Calculated properties

compound	symmetry	theory	result	measured
ReCl4	Cmce	r2SCAN+rVV10	calculated density 4.77 g/cc; energy above the convex hull of competing phases 67 meV per atom; E_coh per atom 3.48 eV atom⁻¹	-
RuVO5	Imma	r2SCAN+U	calculated lowest direct bandgap 0.52 eV	-
SrCaTiO4	Ama2	r²SCAN	calculated density 3.80 g/cc; energy above the convex hull of competing phases 63 meV per atom; E_coh per atom 6.17 eV atom⁻¹	-
RbMn2AsPo	I4mm	r²SCAN	formation energy -0.7 eV atom⁻¹	-
Cs4NiAg2O2	I4/mmm	PBE	calculated energy band gap 0.7 eV	-
Ra2Sn	Pnma	HSE06	calculated lowest direct bandgap 0.24 eV	-
CaCO3 (calcium carbonate)	P-62c	HSE06	formation energy -2.3 eV atom⁻¹	CaCO3 (marble (calcite), R-3c): formation enthalpy -1207 kJ/mol (298 K)
cryolite-type sodium yttrium chloride	P2_1/c	PBE	V/N 26 Å³ per atom	volume 25.23 Å³/atom (293 K, diffraction)